DFT results

| compound | symmetry | theory | atomic volume [A^3/atom] | observed |
|---|---|---|---|---|
| YMgCu | #12 | r2SCAN | 21.7 | - |
| BaAu2As2 | #11 | r2SCAN | 23.2 | - |
| C5H10N2O5 | #15 | r2SCAN+rVV10 | 8.4 | volume 8.90 Å³/atom (150 K, diffraction) |
| D03 NdMg3 | - | r2SCAN | 25.4 | volume 25.23 Å³/atom (diffraction) |
| UFeB4 | #55 | r2SCAN | 9.6 | - |
| C15H12N2O2 | #4 | r2SCAN+rVV10 | 9.2 | - |
| MgFeRh2 | #123 | r2SCAN | 14.1 | - |
| Hg2CdO2(SeO4) | P-1 | r2SCAN | 15.6 | volume 15.30 Å³/atom (diffraction) |
| Na4ZnTeO6 | #5 | r2SCAN | 11.5 | - |
| FrGaH3 | #12 | r2SCAN | 20.8 | - |
| K2AgCaF6 | #123 | r2SCAN | 16.8 | - |
| Mn3Cr(PO4)4 | #6 | r2SCAN+U | 11.2 | - |
| Li4FeH6 | #229 | r2SCAN | 8.6 | - |
| MoNiIr | #11 | r2SCAN | 13.4 | - |
| GaVO3 | #11 | r2SCAN+U | 11.4 | - |
| CsAgTiCl6 | #149 | r2SCAN+rVV10 | 32.1 | - |